Computed values

With HSE06 with spin-orbit coupling, we obtain for RbCuZrS$_{3}$ in Cmcm (r²SCAN-relaxed geometry) a computed E$_{g}$ (direct) of 1.50 eV. As measured, it has a band gap of 1.44 eV (diffuse reflectance).
With HSE06, we obtain for HgCl2 in Pnma (remark: it relaxed far from the starting structure) a computed E$_{g}$ (direct) of 4.44 eV. As measured, it has an optical gap of 4.45 eV (300 K, optical absorption edge).
With PBE0, we obtain for monoclinic CuF$_{2}$ a computed E$_{g}$ (direct) of 5.71 eV.
Calculations on HgCr2S4 in Fd-3m (on the r2SCAN structure) with G0W0@r2SCAN yield a computed E$_{g}$ (direct) of 1.28 eV. As measured, HgCr2S4 (Fd-3m) has an optical gap of 1.4 eV (spinel, 298 K).
Calculations on rock-salt AgCl in Fm-3m with PBE0 yield a computed E$_{g}$ (direct) of 5.14 eV. In experiments on it, the smallest direct gap is 5.1 eV (roughly, at an unstated temperature, from the absorption edge).
Calculations on AlN with HSE06 yield a computed E$_{g}$ (direct) of 5.62 eV. In experiments on it, the band gap is 6.2 eV (wurtzite, 298 K).
Calculations on Bi$_{2}$Hg$_{3}$S$_{2}$Cl$_{8}$ in C2/m with r2SCAN0 yield a computed E$_{g}$ (direct) of 5.00 eV. Experiment gives Bi2Hg3S2Cl8 (C2/m) an optical gap of 3.26 eV (at an unstated temperature, by optical measurement).
With optB88-vdW, we obtain for SbSBr in Pnma a computed E$_{g}$ (direct) of 1.78 eV. Experiment gives SbSBr (Pnma) an optical gap of 2.22 eV (optical absorption).
With HSE06, we obtain for rock-salt SrTe a computed E$_{g}$ (direct) of 3.27 eV. Measurements on it find a smallest direct gap of 3.6 eV (optical spectroscopy).
Calculations on SnP$_{2}$S$_{6}$ in R3 with PBE0 yield a computed E$_{g}$ (direct) of 3.23 eV.
Calculations on RbBa$_{2}$P$_{5}$O$_{15}$ in Pc (r²SCAN-relaxed geometry) with LC-ωPBE yield a computed E$_{g}$ (direct) of 12.86 eV.
Calculations on HgSO$_{4}$ in Pmn2$_{1}$ with AM05 yield a computed E$_{g}$ (direct) of 1.88 eV.
Calculations on Cs2Hg3I8 in Cm (on the r2SCAN+rVV10 structure) with B3LYP (remark: it relaxed far from the starting structure) yield a computed E$_{g}$ (direct) of 2.89 eV.
Calculations on phase II CsNO$_{3}$ with MS2 yield a computed E$_{g}$ (direct) of 3.91 eV.
Calculations on Nb$_{3}$Se$_{5}$Cl$_{7}$ in P2$_{1}$/m (structure relaxed with r2SCAN+rVV10) with r2SCAN0 yield a computed E$_{g}$ (direct) of 2.95 eV. Experimentally, it has a band gap of 1.49 eV (monoclinic, 300 K).
With HSEsol, we obtain for beta-K$_{2}$CrO$_{4}$ a computed E$_{g}$ (direct) of 4.68 eV.
With mTASK, we obtain for SrHI$_{3}$O$_{9}$ in P2$_{1}$/c (r²SCAN-relaxed geometry) a computed E$_{g}$ (direct) of 4.43 eV.
With rev-vdW-DF2, we obtain for Ba$_{2}$GdInTe$_{5}$ in Cmc2$_{1}$ a computed E$_{g}$ (direct) of 0.58 eV.
Calculations on α-Al2O3 in R-3c (on the r2SCAN structure) with evGW0 yield a computed E$_{g}$ (direct) of 9.97 eV. Experimentally, Al2O3 (R-3c) has a band gap of 9.0 eV (sapphire, 300 K).
With G0W0@r2SCAN, we obtain for Bi2WO6 in Pca21 (on the r2SCAN structure) a computed E$_{g}$ (direct) of 3.79 eV.
Calculations on Pb$_{2}$NbO$_{2}$(SeO$_{3}$)$_{2}$Cl in P2$_{1}$ with PBEsol yield a computed E$_{g}$ (direct) of 2.53 eV.
With PBEsol, we obtain for NiPS$_{3}$ in C2/m a computed E$_{g}$ (direct) of 0.58 eV. As measured, it has a band gap of 1.8 eV (monoclinic layered, single crystal, spectroscopic ellipsometry).
Calculations on scheelite SrWO4 in I41/a (on the r2SCAN structure) with HISS yield a computed E$_{g}$ (direct) of 6.86 eV.
Calculations on Ba$_{4}$Ga$_{4}$SnSe$_{12}$ in P$\bar{4}$2$_{1}$c with B3LYP yield a computed E$_{g}$ (direct) of 2.54 eV. Experiment gives it a band gap of 2.16 eV (tetragonal).